Computed values

Calculations on rhombohedral tetraaluminium tricarbide (R-3m) with DFT (PBE) yield a cell volume per atom of 11.7 Å^3/atom. Experiment gives it a volume of 11.42 Å³/atom (diffraction).
With PBE+D3(BJ), we obtain for a sheet of BiSbSeTe₂ (R3m) (2-layer-thick film) a computed band gap Eg of 0.44 eV.
With PET-OMAD-S (machine-learned potential), we obtain for a sheet of SnGeSb₄Te₆Se₂ a formation enthalpy of -0.14 eV/atom.
With MACE-MPA-0+D3(BJ) (machine-learned potential), we obtain for BiCuSeO (P4/nmm) a cell volume per atom of 17.1 Å^3/atom.
Calculations on Ga4Bi3Sb (I4mm) with DFT (PBE) yield a formation enthalpy of 0.04 eV/atom.
With DFT-LDA, we obtain for Si3GeS4Se4 (P1) a mean separation ⟨d⟩ between silicon and its 4 closest neighbors of 2.215 Å.
Calculations on a sheet of HfZrTaSe₆ (P312) (2-layer-thick film) with rev-vdW-DF2 yield a N(E) within ~0.2 eV of EF of 0.382 states/eV per atom.
Calculations on tungsten on the tantalum site (3-fold site) in Ta₂NbN₃ (P-6) (1 out of 12) with LAK yield a N(E) within ~0.4 eV of EF of 0.132 states/eV per atom.